First-principles data

Formula & Space group & Method & Remark & Result & expt. \\
\hline
BaCuSbSe3 & Cmcm & HSE06 & - & theoretical band gap 1.1 eV & - \\
Tl2LaBa & Fm-3m, #225 & r2SCAN+rVV10 & - & bulk modulus 40 GPa & - \\
ReMgSr2O6 & C2/m, #12 & PBE & - & largest atomic moment 0.44 μB; magnetisation 0.09 T; size of the spin polarisation at Fermi level 95 %; lead of parallel spins over the best other order 14 meV per magnetic atom & - \\
ScNi3O3N & Pm-3m, #221 & r2SCAN & - & largest atomic moment 1.48 μB; magnetisation 0.00 T; lead of parallel spins over the best other order -223.1 meV per magnetic atom & - \\
LuSm2O4I & Cmcm, #63 & PBE & 4f moments left out & magnetic moment 0.0 μB per atom & - \\
Co2Mn2Y & I4/mmm, #139 & PBE & - & density 6.89 g/cm³; cohesive energy 4.44 eV/atom; states at Fermi level 0.74 per eV per atom & - \\
Pt5ThGe & R-3m, #166 & r2SCAN & - & volume 18 Å³ per atom & - \\
Mg2GeSe4 & I-4, #82 & HSEsol & - & formation energy -0.9 eV per atom & - \\
B2 RbCl & - & r2SCAN+U+rVV10 & - & formation energy -2.2 eV per atom & RbCl (NaCl type, Fm-3m): formation enthalpy -435 kJ/mol \\
KF3 & Im-3 & PBE & - & theoretical band gap 0.0 eV & - \\
Co2(PO4)F & I41/amd & r2SCAN+U+rVV10 & - & density 4.26 g/cm³; energy above competing phases 14 meV/atom & - \\
SiF4 & I-43m, #217 & PBE+D3 & - & volume 17 Å³ per atom & volume 15.83 Å³/atom (diffraction) \\
ordered LiBa0.5Sr0.5H3 & P4/mmm, #123 & r2SCAN & - & density 3.43 g/cm³; energy above competing phases 4 meV/atom; cohesive energy 2.71 eV/atom & - \\
NbLuBa2O6 & P21/c, #14 & G0W0@r2SCAN & - & least direct gap by G0W0 from r2SCAN 4.51 eV; excess of the least direct gap over the band gap by G0W0 from r2SCAN 0.16 eV & - \\
S2O7I3Cl3 & P1, #1 & PBE+D3 & - & magnetic moment 0.0 μB per atom & - \\
CoNa2S2 & Ibam, #72 & r2SCAN & - & formation energy -1.0 eV per atom & - \\
Al2CdGeN4 & I-42m, #121 & r2SCAN & - & formation energy -0.8 eV per atom & - \\
BaAgCuS2 & I-4m2 & r2SCAN & - & density 5.89 g/cm³; energy above competing phases 92 meV/atom; cohesive energy 3.96 eV/atom & - \\
EuB6 & Pm-3m, #221 & PBE & - & density 5.02 g/cm³; energy above competing phases -138 meV/atom; cohesive energy 6.12 eV/atom; states at Fermi level 0.37 per eV per atom & density 4.91 g/cm³ (cubic, 298 K) \\
SnMgY & I4/mmm, #139 & r2SCAN & - & magnetic moment 0.0 μB per atom & - \\
Os3WHf2 & P63/mmc, #194 & PBE & - & formation energy -0.4 eV per atom & - \\
Bi2MgLa2I2 & R-3m, #166 & r2SCAN & - & electronic permittivity by r2SCAN 8.48 & - \\
Zr2HfEuN4 & R-3m, #166 & r2SCAN & - & density 9.20 g/cm³; energy above competing phases 22 meV/atom; cohesive energy 6.71 eV/atom; states at Fermi level 0.28 per eV per atom & - \\
Be2Gd & Fd-3m, #227 & r2SCAN+rVV10 & - & shear modulus 61 GPa; Young's modulus 143 GPa & - \\
rutile MnF2 & - & r2SCAN+U & - & mean altermagnetic splitting 0.058 eV; lead of the best altermagnetic order over the best other 5.1 meV per magnetic atom & - \\
Cs4BiBr3 & C2/m & r2SCAN+rVV10 & - & lowest optical vibration at Γ 27 cm⁻¹; highest vibration at Γ, with the longitudinal shift 128 cm⁻¹ & - \\
OsReLuSi2 & I-4m2, #119 & r2SCAN & - & volume 17 Å³ per atom & - \\
hexagonal GdO3H3 & - & PBE & - & density 5.33 g/cm³; energy above competing phases 17 meV/atom; cohesive energy 4.74 eV/atom & density 5.56 g/cm³ \\
Ni6Fe2Hf9 & P-31m, #162 & r2SCAN & - & volume 16 Å³ per atom & - \\
Pd3Ni20B6 & Fm-3m, #225 & PBEsol & - & volume 10 Å³ per atom & - \\
Be2Re & P63/mmc, #194 & r2SCAN & - & bulk modulus 255 GPa & - \\
AuNiCs2O4 & Amm2, #38 & r2SCAN+U & - & largest atomic moment 0.83 μB; magnetisation 0.00 T; lead of parallel spins over the best other order -2 meV per magnetic atom & - \\